DFT results

We ran MACE-MPA-0 (machine-learned potential) on DyRu2BP [Cmcm] and found that its Voigt–Reuss–Hill shear modulus is 61.75 GPa, its VRH-averaged elastic modulus E is 166.4 GPa, its Poisson's ratio νH in the Hill approximation is 0.347, its polycrystalline longitudinal elastic wave velocity vl is 5.432 km/s, its shear sound speed (polycrystalline) is 2.627 km/s and its Debye temperature from elastic constants is 355.8 K. When CO2 [Pa-3] is calculated with evGW0@PBEsol, the computed band-gap energy is 11.09 eV. When SnSiC2 [Pmm2] is calculated with r2SCAN+rVV10, the volume per atom is 15.1 Å3/atom. We ran rev-vdW-DF2 on MgSn2Zn3O6 [P4mm] and found that its volume per atom is 16.0 Å3/atom. When Ruddlesden-Popper Sr2TiO4 [I4/mmm] (+1% biaxial strain in the (001) plane) is calculated with r2SCANh, the computed band-gap energy is 3.17 eV. Experiment gives unstrained Sr2TiO4 (I4/mmm) a band gap of 3.25 eV (powder, photoelectrochemical photocurrent spectrum). We ran r²SCAN on Zr4MoGa [P4/mcc] and found that its volume per atom is 20.7 Å3/atom. When CsK2TlCl4 [P2/m] is calculated with PBEsol, the optical constant n at 193 nm is 1.608, the optical extinction coefficient at a wavelength of 193 nm is 0.725 and the long-wavelength index of refraction (isotropic average) is 1.686. When LaAuO2 [Pnnm] ((010)-plane biaxial strain: +0.5%) is calculated with HSE06 (remark: doubtful), the harmonic mean of the directional hole effective masses is 0.703 m0. We ran OFR2 on Ni3N [P6322] (+1% uniaxial strain along [1-100]) and found that its near-Fermi-level density of states (DOS, window half-width ≈ 0.2 eV) is 0.602 states/eV per atom. When AlGaSe2 [Cm] is calculated with mBJ, the computed band-gap energy is 2.17 eV. When CsAcTe2 [P6_3/mmc] is calculated with r2SCAN+rVV10, the volume per atom is 45.7 Å3/atom. When Mo4Rh8Co3Ni [Cm] (-1% biaxial strain in the (010) plane) is calculated with PBEsol, the computed band-gap energy is 0.00 eV. We ran PET-OMAD-S (machine-learned potential) on Hf6GeSi [Pm-3] and found that its volume per atom is 19.2 Å3/atom. We ran r²SCAN on indium monobismuthide [P4/nmm] ((110)-plane biaxial strain: +0.8%) and found that its (110) out-of-plane strain is -0.692 %. We ran SevenNet-0 (machine-learned potential) on Sc6AlGaO [P4/nmm] and found that its incompressibility is 106 GPa. We ran LDA on Ba2MnMoO6 [Fm-3m] and found that its highest spin magnetic moment among all atomic sites is 3.281 μ_B. Experimentally, it has an ordered moment of 4.04 μB (cubic rock-salt-ordered double perovskite, powder, for Mn, neutron diffraction). When Ba2Cu2AsSbF2 [P4mm] ((001)-plane biaxial strain: +1.2%) is calculated with PET-MAD-S 1.6 (machine-learned potential), the volume per atom is 21.9 Å3/atom. We ran LDA on C4H9N5 [C2/c] ((001)-plane biaxial strain: -0.5%) and found that its computed band-gap energy is 5.04 eV. We ran PBEsol on HfPtGe [Pnma] and found that its volume per atom is 16.5 Å3/atom. When C10H14N4O3 [P-1] (at 2 GPa) is calculated with r2SCAN+D3(BJ), the CBM effective mass is 1.49 m0. When InYS2 [Cmme] is calculated with PET-MAD-S 1.6 (machine-learned potential), the ΔEf is -1.41 eV/atom. When Hg2Be4SeTe5 [P3m1] is calculated with HSE06, the computed lowest direct band-gap energy E_dir is 0.775 eV. When VAlO3 [P6_3/mmc] (up-up-down-down spin configuration) is calculated with mBEEF, the net magnetization is 0.00 μB per atom. We ran PBEsol on YRhH6 [R-3m] and found that its volume per atom is 7.9 Å3/atom.